Compound	Symmetry	System	Functional	Remark	Result	measured
CaYSb	P4/nmm	-	HSE06	-	calculated energy band gap 0.00 eV	-
TeZn	Pnma, #62	-	HSEsol	doubtful: the cell may not be fully relaxed	calculated energy band gap 2.25 eV	TeZn (F-43m): band gap 2.39 eV (2 K)
Ca₄FeMnN₄	Cm, #8	-	HSE06	not the ground state	net magnetic moment μ 0.50 Bohr magnetons per atom	-
Ti3ReNi2	P4/mmm	+1.5% uniaxial strain along [100]	r2SCAN	-	cell volume per atom 14.0 Å³/atom	-